First-principles data

## Lu₂S₃ (R3̄c)
r²SCAN+rVV10 results
calculated energy gap: 2.80 eV
lab value: band gap 3.2 eV

## YbNiC₂ (Cc), without spin polarization
DFT (r2SCAN) results
mass density: 8.79 g/cm^3
cohesive energy: 5.83 eV atom⁻¹
density of states at the Fermi energy: 0.551 per eV per atom

## lithiophilite (LiMnPO₄)
DFT (r2SCAN) results
E_f: -2.43 eV atom⁻¹

## NaFePd2O6 (P21/m)
r²SCAN+U results
calculated energy gap: 0.50 eV

## α-SeO₂
DFT (r2SCAN) results
net magnetic moment μ: 0.00 μB per atom

## ScTaN₂ (P6₃/mmc)
DFT (r2SCAN) results
mass density: 9.52 g/cm^3
cohesive energy: 6.98 eV atom⁻¹
density of states at the Fermi energy: 0.021 per eV per atom

## Ho₄B₂O₉ (P1)
DFT-PBE results
mass density: 7.18 g/cm^3
formation energy with respect to competing phases: 34 meV/atom

## Pt₃O₄ (Pm3̄n)
DFT-PBEsol results
E_f: -0.52 eV atom⁻¹
lab value: Pt3O4 (phase not stated): formation enthalpy -39 kcal/mol (298 K)

## Ra2AcNbO6 (C2/m)
hybrid DFT (HSE06) results
net magnetic moment μ: 0.00 μB per atom

## Na₂LiCoO₄ (P1̄)
DFT (r2SCAN) results
remark: the magnetic order is undecided
highest magnetic moment on any atom: 1.27 Bohr magnetons
magnetization: 0.30 T
ferromagnetic stabilization energy relative to the lowest competing magnetic order: 0.0 meV per magnetic atom

## Ca₂Si (Fm3̄m)
r²SCAN+rVV10 results
mass density: 1.98 g/cm^3
formation energy with respect to competing phases: 10 meV/atom
cohesive energy: 3.63 eV atom⁻¹
lab value: Ca2Si (Pnma): density 2.12 g/cm³ (X-ray density)

## CoReO4 (Immm), element: Co
PBEsol+U+V (U and V by linear response) results
maximum local magnetic moment (PBEsol+U+V): 2.56 Bohr magnetons

## Na₂NiS₂ (Ibam)
r²SCAN+rVV10 results
highest magnetic moment on any atom: 1.25 Bohr magnetons
magnetization: 0.00 T
ferromagnetic stabilization energy relative to the lowest competing magnetic order: -52 meV per magnetic atom

## LuGaI (P3̄m1)
r²SCAN+rVV10 results
calculated energy gap: 0.00 eV

## MgMn₂Ni₃As₃ (Imm2)
DFT (r2SCAN) results
mass density: 6.58 g/cm^3
formation energy with respect to competing phases: 32 meV/atom
cohesive energy: 3.84 eV atom⁻¹
density of states at the Fermi energy: 0.39 per eV per atom

## Cr₇O₁₂ (P1̄)
r²SCAN+U results
mass density: 4.84 g/cm^3
formation energy with respect to competing phases: 27 meV/atom
density of states at the Fermi energy: 0.13 per eV per atom